Calculated properties

Within PBEsol, LiNaHgF$_{6}$ (P312) is found to have a formation energy of -1.7 eV/atom.

Ca$_{2}$ScTaO$_{6}$ (I4/m) was studied in r2SCAN (remark: without LO-TO splitting), where its highest zone-center phonon equals 858 cm-1.

Pb3Sn3Se2Te4 (C2/m) was studied in r²SCAN+SOC, where its formation energy equals -0.4 eV/atom.

Within r2SCAN, Cd$_{3}$SnSe$_{4}$ (I$\bar{4}$2m) ([100] axis strained uniaxially by -1%) is found to have a theoretical band gap of 1.2 eV.

InBiO$_{2}$ (R$\bar{3}$m) was studied in HSE06, where its volume equals 17 Å³/atom.

Within MGGAC, WSi$_{3}$C$_{4}$ (Amm2) (-4.5% biaxial strain parallel to (001), zero out-of-plane strain) is found to have a density of states within about 0.2 eV of the Fermi level of 0.198 states/eV per atom.

Within MACE-MPA-0 (machine-learned potential), GaAl$_{4}$PSb$_{4}$ (R3m) is found to have a volume of 28 Å³/atom.

Ta$_{2}$VCo (Immm) was studied in MACE-MPA-0 (machine-learned potential), where its volume equals 15 Å³/atom.

Cs$_{3}$TlF$_{4}$ (R3m) was studied in PBEsol+D3(BJ), where its volume equals 25 Å³/atom.

Bi$_{2}$ZrO$_{5}$ (Cmc2$_{1}$) was studied in HSE06, where its electron effective mass equals 0.42 m_e.

Au2N2C2SO (Pm) (+3% biaxial strain in the (001) plane, other dimensions held) was studied in TPSSh, where its theoretical band gap equals 2.8 eV.

B2 RhAl (Pm$\bar{3}$m) was studied in v2-sregTM, where its density of states within about 0.2 eV of the Fermi level equals 0.274 states/eV per atom and its mean Fermi velocity equals 5.593 10⁵ m/s.

When Si0.5Ge0.5 (diamond-type random alloy, Fd-3m) is measured, the highest zone-centre phonon is 490 cm⁻¹ (film, 300 K, Raman scattering). Within PET-OMat-S (machine-learned potential), ordered Si$_{0.5}$Ge$_{0.5}$ (R$\bar{3}$m) (+3% biaxial strain parallel to (11$\bar{2}$0), zero out-of-plane strain) (remark: without LO-TO splitting) is found to have a highest zone-center phonon of 454 cm-1.

Within r2SCAN, SnGeSi (P3m1) ((0001) biaxial strain, ε = -2%) is found to have a lowest optical phonon at the zone centre (negative if imaginary) of 47.26 cm⁻¹.

Within r²SCAN+rVV10, ZrRuFeSi (Imm2) is found to have a volume of 14 Å³/atom.

Within HSE06, TaAlRu$_{3}$ (Cmcm) is found to have a volume of 14 Å³/atom.